A sheet of AlBN2 was studied in DFT (PBEsol), where its ionization potential equals 5.3 eV.
Within DFT (PBE), the (100) surface of NbAs (space group I41md) (3.4 Å film) (remark: doubtful: it includes the strain energy of another functional's geometry) is found to have an E_surf of 1.7 J/m^2.
Si4GeSn3 (space group P2, no. 3) was studied in r2SCAN meta-GGA, where its lattice parameter a equals 5.867 Å, its cell parameter along the b axis equals 5.922 Å and its lattice parameter c equals 5.878 Å.
Within DFT (PBEsol), the (11-20) surface plane of WSiC2 (space group R3m, no. 160) (4.7-Å-thick slab) is found to have a computed band gap of 0.0 eV.
Within DFT (PBE), the (11-20) surface plane of Ta2Nb2C3 (space group R3m, no. 160) (4.7-Å-thick slab) (remark: doubtful: it includes the strain energy of another functional's geometry) is found to have an E_surf of 3.2 J/m^2.
Within r2SCAN+rVV10, niobium replacing tungsten (Nb_W) in WMoS2Se2 (space group P-3m1, no. 164) (1 out of 6) (remark: doubtful) is found to have a computed widest gap in the density of states around EF of 0.603 eV. As measured, WMoS2Se2 (alloy, P63/mmc) has an optical gap of 1.74 eV (nanostructure, UV-Vis absorbance).
A two-dimensional crystal of ThTe2I2 (space group C2/m, no. 12) (1L nanosheet) was studied in rVV10, where its electron affinity (EA) equals 4.2 eV.
The (0001) surface plane of SiSn (space group P-6m2, no. 187) (d_slab = 21.1 Å, hydrogen termination) was studied in RPBE, where its electron affinity (EA) equals 3.9 eV.
A two-dimensional crystal of α-tin monosulfide (space group Pnma, no. 62) (1L nanosheet) was studied in rVV10, where its mean NN distance equals 2.617 Å, its thickness t measured between outermost atomic centres equals 2.917 Å, its lattice parameter a equals 4.106 Å and its cell parameter along the b axis equals 4.302 Å.
Within DFT (PBE), lanthanum replacing zirconium (La_Zr) in HfZr2TiO8 (space group P-42m, no. 111) (1 out of 4) is found to have a total spin magnetic moment of the cell of 1 μB and a largest local spin magnetic moment μ_spin of 0.080 μB.
Within r2SCAN meta-GGA, substitutional zinc (Zn_Ni) in nickel (Ni) (1 out of 27) (remark: doubtful) is found to have a total spin magnetic moment of the cell of 17.18 μB.
Within vdW-DF, manganese replacing cobalt (Mn_Co) in cobalt blue (CoAl2O4) (1 out of 4) is found to have a computed widest gap in the density of states around EF of 1.056 eV and a computed gap between the highest occupied and lowest unoccupied levels of 1.056 eV. Experimentally, CoAl2O4 (Fd-3m) has a band gap of 3.9 eV (powder, nanostructure, diffuse reflectance).